Relaxed structures from a DFT study of α-Ga2O3 (R-3c) with Cl on 4.17% of the O sites (2.6×10²¹ cm⁻³); periodic array of neutral dopants, at the undoped r2SCAN lattice

They can include metastable forms, forms that only their symmetry keeps from distorting, and reference structures, such as a clean host or a free molecule. Many lattices were held, and may come from another functional.

A doped cell (Ga16O23Cl), relaxed in r2SCAN on the undoped crystal's lattice:
{"group": "C2", "cell": {"a": 10.652, "b": 9.971, "c": 7.295, "beta": 95.18}, "sites": [["Cl", "2a", 0, 0.0802, 0], ["Ga", "4c", 0.1052, 0.7484, 0.8928], ["Ga", "4c", 0.1053, 0.7533, 0.3977], ["Ga", "4c", 0.1059, 0.2477, 0.3927], ["Ga", "4c", 0.1149, 0.2576, 0.8874], ["Ga", "4c", 0.1383, 0.5007, 0.114], ["Ga", "4c", 0.1399, 0.5038, 0.5907], ["Ga", "4c", 0.1453, 0.9988, 0.6091], ["Ga", "4c", 0.1724, 0.9845, 0.1226], ["O", "2a", 0, 0.6006, 0], ["O", "2b", 0, 0.399, 0.5], ["O", "2b", 0, 0.9039, 0.5], ["O", "4c", 0.0745, 0.6764, 0.65], ["O", "4c", 0.0751, 0.323, 0.1485], ["O", "4c", 0.0768, 0.1736, 0.6522], ["O", "4c", 0.0811, 0.8232, 0.1534], ["O", "4c", 0.1598, 0.4316, 0.8381], ["O", "4c", 0.1728, 0.5783, 0.3484], ["O", "4c", 0.1776, 0.0748, 0.3525], ["O", "4c", 0.1815, 0.9199, 0.8516], ["O", "4c", 0.2484, 0.6501, 0.0011], ["O", "4c", 0.2486, 0.3491, 0.4986]]}
